{"formula": "Mn3Mo", "sg": "Immm", "case": "-1.6% biaxial strain in the (001) plane", "xc": "DFT-PBEsol", "magnetic moment [μB/atom]": 0.77}
{"formula": "Mn2CoIn", "sg": "F-43m, cubic", "case": "-0.5% biaxial strain in the (111) plane", "xc": "optPBE-vdW", "remark": "not the ground state", "magnetic moment [μB/atom]": 1.96, "observed": "unstrained Mn2CoIn (F-43m): saturation moment per atom 0.475 μB (polycrystal, 5 K, SQUID)"}
{"formula": "Ni3In", "sg": "P63/mmc, hexagonal", "case": "+3% biaxial strain in the (11-20) plane", "xc": "HISS", "remark": "doubtful: the cell isn't fully relaxed", "magnetic moment [μB/atom]": 0.46}
{"formula": "ilmenite NiTiO3", "case": "+4.5% uniaxial strain along [1-100]", "xc": "DFT (r2SCAN)", "remark": "not the ground state", "magnetic moment [μB/atom]": 0.40, "observed": "unstrained NiTiO3 (R-3): saturation moment per atom 0.446 μB (in a saturating field, 1.5 K, pulsed-field magnetisation)"}
{"formula": "NiSnF6", "sg": "R-3, rhombohedral", "case": "-1% uniaxial strain along [0001]", "xc": "DD-r²SCANH", "magnetic moment [μB/atom]": 0.25}
{"formula": "VRuFe4", "sg": "F-43m, cubic", "case": "on the lattice of TaRuFe4", "xc": "DFT (r2SCAN)", "remark": "doubtful", "magnetic moment [μB/atom]": 1.64}
{"formula": "CsNdO2", "sg": "R-3m, rhombohedral", "case": "at 2 GPa", "xc": "vdW-DF2", "magnetic moment [μB/atom]": 0.75}
{"formula": "Ag2CdVTe4", "sg": "I-42m", "case": "-1% uniaxial strain along [001]", "xc": "N12", "magnetic moment [μB/atom]": 0.12}
{"formula": "NaFeO3", "sg": "R-3c", "case": "on the lattice of NaRuO3", "xc": "PBEsol+SOC", "magnetic moment [μB/atom]": 0.00}
{"formula": "YCo2Zn", "sg": "R3m", "xc": "DFT-PBEsol", "magnetic moment [μB/atom]": 0.53}
{"formula": "ScMnRuSi2", "sg": "I-4m2, tetragonal", "xc": "DFT (LDA)", "magnetic moment [μB/atom]": 0.53}
{"formula": "RuAlCl6", "sg": "R-3m, rhombohedral", "case": "+1% uniaxial strain along [0001]", "xc": "DFT (LDA)", "remark": "not the ground state", "magnetic moment [μB/atom]": 0.00}
{"formula": "cubic Ni4N", "case": "-1.2% biaxial strain in the (001) plane", "xc": "WC", "magnetic moment [μB/atom]": 0.26}
{"formula": "Lu3ScTi2Co6", "sg": "Cm", "xc": "DFT (r2SCAN)", "remark": "doubtful", "magnetic moment [μB/atom]": 0.26}
{"formula": "Hf2TiAl", "sg": "Fm-3m, cubic", "xc": "DFT-PBEsol", "magnetic moment [μB/atom]": 0.40}
{"formula": "ordered Ti1.5Hf0.5Cu", "sg": "P4/mmm, tetragonal", "xc": "hybrid DFT (HSE06)", "magnetic moment [μB/atom]": 0.28}